First-principles data

Co3Mn2Ge (space group Immm, #71) by r2SCAN -> V/N 11 Å³ per atom
CoFe3B2 (space group Cmmm, #65) by r2SCAN -> V/N 9 Å³ per atom
GdTiN2 (space group R-3m) by r2SCAN -> V/N 12 Å³ per atom
SnKP (space group P63mc, #186) by r2SCAN+rVV10 -> V/N 29 Å³ per atom
GaY2Ge2 (space group P4/mbm, #127) by r2SCAN -> V/N 22 Å³ per atom
Li5Te2Cl (space group P3m1) by HSEsol -> V/N 22 Å³ per atom
RhNb (space group Pmma, #51) by r2SCAN -> V/N 16 Å³ per atom [experiment: RhNb (P4/mmm): volume 15.38 Å³/atom (diffraction)]
MgCs2BrCl3 (space group Pnma, #62) by HSEsol -> V/N 35 Å³ per atom